{"formula": "BInNSb", "sg": "No. 160", "case": "(11-20) facet, 3.6 Å thick layer", "xc": "PBEsol", "mean nearest-neighbor separation [Å]": 1.782, "film thickness measured between the outermost atomic centers [Å]": 2.623, "shortest interatomic distance [Å]": 1.381}
{"formula": "α-zirconium monosilicide", "case": "neutral Si interstitial, Si-rich environment, 32 atoms per supercell", "xc": "PBEsol", "formation energy E_f [eV]": 4.0}
{"formula": "α-AlF3", "sg": "R-3c", "xc": "PBEsol", "a-axis lattice constant [Å]": 4.941, "unit-cell edge length c [Å]": 12.58, "D_calc [g/cm3]": 3.147, "mean nearest-neighbor separation [Å]": 1.818, "shortest interatomic distance [Å]": 1.818, "expt.": "a = 4.925, c = 12.448 Å (VF3 type), density 3.07 g/cm³ (288 to 298 K)"}
{"formula": "SiSn", "sg": "No. 40", "xc": "PBEsol", "heat of formation [eV atom⁻¹]": 0.2}
{"formula": "Ge13Si3", "sg": "No. 8", "case": "neutral vacancy on the Si sublattice (site 1 of 2), simulation box of 32 atoms", "xc": "PBEsol", "calculated E_LUMO − E_HOMO [eV]": 0.000}
{"formula": "Zr4Co2FeNiIn2", "sg": "Amm2", "xc": "PET-OMat-S (machine-learned potential)", "compression modulus [GPa]": 123}
{"formula": "Hf3N4Ti", "sg": "No. 2", "case": "vanadium replacing Hf (site 2 of 2), +1.5% biaxial strain in the (010) plane (cubic {110}), 1 in 12 substituted", "xc": "MACE-MPA-0 (machine-learned potential)", "ΔE_sub [eV]": 1.6}
{"formula": "Ge2Hf3Rh3Si", "sg": "No. 174", "xc": "PBE", "calculated E_gap [eV]": 0.0}
{"formula": "Nb2CAs MAX phase", "sg": "P63/mmc", "case": "neutral Nb vacancy, 32-atom cell, from the pure elements", "xc": "r2SCAN", "formation energy E_f [eV]": 3.2}
{"formula": "bismuth telluride", "case": "two-dimensional structure", "xc": "TPSS", "valence band maximum below the vacuum level [eV]": 5.5}
{"formula": "Ge2Si", "sg": "No. 31", "case": "(100) facet, 5.9 Å thick hydrogen-passivated film", "xc": "RPBE", "valence band maximum below the vacuum level [eV]": 4.6}
{"formula": "wurtzite cadmium selenide", "case": "(10-10) facet, 15.2 Å thick layer", "xc": "HSE06@PBE", "E_vac − E_CBM [eV]": 4.5, "expt.": "CdSe (hexagonal, P63mc): electron affinity 4.95 eV"}
{"formula": "Ge5SiTa3", "sg": "No. 5", "case": "neutral vacancy on the Ta sublattice (next to 9 Ge and 1 Si), 27-atom supercell, elemental reference states", "xc": "LDA", "remark": "doubtful: it includes the strain energy of another functional's geometry", "formation energy E_f [eV]": 2.7}
{"formula": "α-cristobalite GeO2", "sg": "P41212", "case": "(001) surface, 9.1 Å film", "xc": "revPBE", "E_vac − E_CBM [eV]": 5.5}
{"formula": "BiSSbTe2", "sg": "No. 160", "case": "two-dimensional structure, N = 3 layers", "xc": "PET-OMAD-S+D3(BJ) (machine-learned potential)", "cleavage energy [J/m^2]": 0.9}
{"formula": "AlCu", "sg": "No. 12", "case": "(100) facet, 17.3 Å thick layer", "xc": "LDA", "vacuum work function [eV]": 4.7}
{"formula": "Mg4Se3S", "sg": "Pm-3m", "xc": "PBE", "heat of formation [eV atom⁻¹]": -1.3}
{"formula": "CoFe2Mn", "sg": "No. 123", "case": "(110) facet, 3.9 Å thick layer", "xc": "PBEsol", "vacuum work function [eV]": 4.9}
{"formula": "As2CaZn2", "sg": "No. 164", "case": "Mg replacing Zn, 1 out of 12", "xc": "HSE06@PBE", "calculated widest DOS gap near the Fermi level EF [eV]": 1.220, "calculated E_LUMO − E_HOMO [eV]": 1.220}
{"formula": "As3GaIn2", "sg": "No. 156", "case": "(11-20) facet, 6.3 Å thick layer", "xc": "PBEsol", "surface energy [J/m^2]": 0.6}
{"formula": "S4SnZr", "sg": "No. 10", "case": "two-dimensional structure, N = 2 layers", "xc": "HSE03", "calculated direct band gap [eV]": 1.563}
{"formula": "Ga4TaNb3O16", "sg": "I-42m", "xc": "r2SCAN", "heat of formation [eV atom⁻¹]": -2.5}
{"formula": "HfSnS2Se2", "sg": "P3m1", "case": "neutral Sn-on-Se antisite (next to 3 Sn), 24-atom cell, from the pure elements", "xc": "rSCAN", "remark": "doubtful: it includes the strain energy of another functional's geometry", "formation energy E_f [eV]": 1.8}
{"formula": "NbSi4Ti", "sg": "No. 11", "xc": "SevenNet-0 (machine-learned potential)", "remark": "without LO-TO splitting", "ω_max(Γ) [cm-1]": 349}
{"formula": "mercury", "sg": "No. 194", "xc": "PBEsol", "remark": "doubtful", "a-axis lattice constant [Å]": 3.195, "mean nearest-neighbor separation [Å]": 3.195, "shortest interatomic distance [Å]": 3.195}
{"formula": "SSeSn", "sg": "No. 186", "case": "neutral S-on-Se antisite, biaxial ε∥ = +1.6%, (0001) plane in the ordered lattice's basis, cell size 24 atoms", "xc": "PBE+D3", "calculated widest DOS gap near the Fermi level EF [eV]": 0.498, "calculated E_LUMO − E_HOMO [eV]": 0.498, "expt.": "SSeSn (alloy, P-3m1): band gap 1.59 eV (nanostructure, diffuse reflectance)"}
{"formula": "Al5As6In", "sg": "No. 8", "xc": "PBEsol", "D_calc [g/cm3]": 4.083, "mean nearest-neighbor separation [Å]": 2.467, "a-axis lattice constant [Å]": 7.035, "unit-cell parameter b [Å]": 12.19, "unit-cell edge length c [Å]": 7.036, "lattice angle β of the conventional cell [°]": 109.5}
{"formula": "Ta3Ge4Si2", "sg": "C222", "xc": "PBEsol", "remark": "without LO-TO splitting", "ω_max(Γ) [cm-1]": 381}
{"formula": "CO2Ti2", "sg": "No. 119", "case": "two-dimensional structure, N = 2 layers", "xc": "MACE-MPA-0+D3(BJ) (machine-learned potential)", "cleavage energy [J/m^2]": 1.0}
{"formula": "ScAlO3", "sg": "R3c", "xc": "PBEsol", "remark": "doubtful", "electron effective mass [m_e]": 6.09}
{"formula": "AsClTi", "sg": "No. 156", "case": "two-dimensional structure, N = 2 layers", "xc": "rev-vdW-DF2", "calculated direct band gap [eV]": 0.813}
{"formula": "AlAsIn2Sb2", "sg": "No. 156", "case": "(11-20) facet, 4.5 Å thick layer", "xc": "PBE", "calculated E_gap [eV]": 1.3}